Compound; Symmetry; Case; Theory; Remark; Result; experiment
thallium bismuth telluride; R-3m; -; r2SCAN+rVV10; -; net moment 0.00 μB per atom; -
P2-sodium cobalt oxide; -; -; DFT (r2SCAN); -; "density 5.07 g/cm³; energy above competing phases 13 meV/atom; cohesive energy 4.44 eV/atom"; -
kesterite-type Cu2ZnSiTe4; -; -; hybrid DFT (HSE06); -; calculated band gap 1.27 eV; Cu2ZnSiTe4 (tetragonal, I-42m): band gap = 1.47 eV
Cu-Zr-Sn compound Cu2ZrSn; P6_3/mmc; -; DFT (r2SCAN); -; energy of formation -0.31 eV per atom; -
Cu6CrO8; C2/m; -; r2SCAN+U; -; energy of formation -0.96 eV per atom; -
vanadyl hydroxide; C2/c; -; r2SCAN+U+rVV10; the magnetic order is undecided; net moment 0.17 μB per atom; -
Ga2TeS2; I4_1md; -; r2SCAN+rVV10; -; calculated least direct gap 2.56 eV; -
L12 Mn3Ge; -; -; DFT (r2SCAN); -; energy of formation -0.13 eV per atom; -
beryl (Be3Al2Si6O18); -; -; hybrid DFT (HSE06); -; calculated least direct gap 7.32 eV; band gap = 8.9 eV (single crystal, 300 K, estimate from VUV reflection and luminescence excitation spectra)
calcium orthogermanate; P-3m1; -; hybrid DFT (HSE06); -; "calculated least direct gap 5.18 eV; calculated band gap with spin-orbit coupling 4.94 eV"; -
Sb2TeSe2; R3m; -; derived from diffusion Monte Carlo on cohesion (with LDA's fixed nodes) and from the RPA on formation and cohesion (on r2SCAN's orbitals); -; shortfall of the RPA's cohesive energy 0.11 eV per atom; -
AgPt2Se3 (silver platinum selenide); P-3m1; -; the RPA on the volume (on r2SCAN's orbitals); -; volume by the RPA 20.56 Å³ per atom; -
Ti5ON4; Immm; -; DFT (r2SCAN); -; volume 9.5 Å³ per atom; -
SrMg4Au; Pmma; -; DFT (r2SCAN); -; "density 4.16 g/cm³; energy above competing phases 12 meV/atom; cohesive energy 2.34 eV/atom; states at Fermi level 0.44 per eV per atom"; -
ZrFe5Si3; P4/mmm; (001) surface; DFT (r2SCAN); -; surface energy 2.21 J/m²; -
Er-Mn-Al compound ErMnAl; Imma; -; DFT (r2SCAN); -; "shear modulus 54 GPa; Young's modulus 131 GPa"; -